PBE gives Mg₆SiSnGe (Imm2) (+2.4% (010) biaxial strain) a cell volume per atom of 24.0 A^3/atom.
PBE gives ScMn6Sn6 (P6/mmm) (spins ferromagnetic) a net magnetic moment μ of 0.99 Bohr magnetons per atom.
PBEsol gives BAl₃N₄ (C2/m) a density ρ of 3.266 g/cm³, an average nearest-neighbour interatomic distance of 1.704 Å, a unit-cell parameter a of 10.72 Å, a b-axis length of 2.960 Å, a lattice parameter c of 10.87 Å and a conventional-cell β of 119.4 °.
MACE-MPA-0 (machine-learned potential) predicts that LaIn₂Sn (P4/mmm) (+1.5% (110) biaxial strain) has a cell volume per atom of 28.1 A^3/atom.
r2SCAN gives In₃GaP₄ (Cm) (keeping the In₃GaAs₄ lattice) a calculated E_g^dir of 0.489 eV. Experiment gives In0.75Ga0.25P (P63mc) a band gap of 1.6 eV (nanostructure, 10 K, photoluminescence assigned to band-to-band emission).
GFN1-xTB (tight binding) predicts that SiGe (P6₃/mmc) has a bulk elastic modulus of 105 GPa.
r2SCAN predicts that GaAl₅P₃As₃ (P3m1) (+1% (0001) biaxial strain) has an ε_⊥ (normal to the (0001) plane) of -0.473 %.
rev-vdW-DF2 predicts that WCu (Pm3̄m) (remark: without LO-TO splitting) has a highest optical phonon frequency at Γ of 201 cm-1.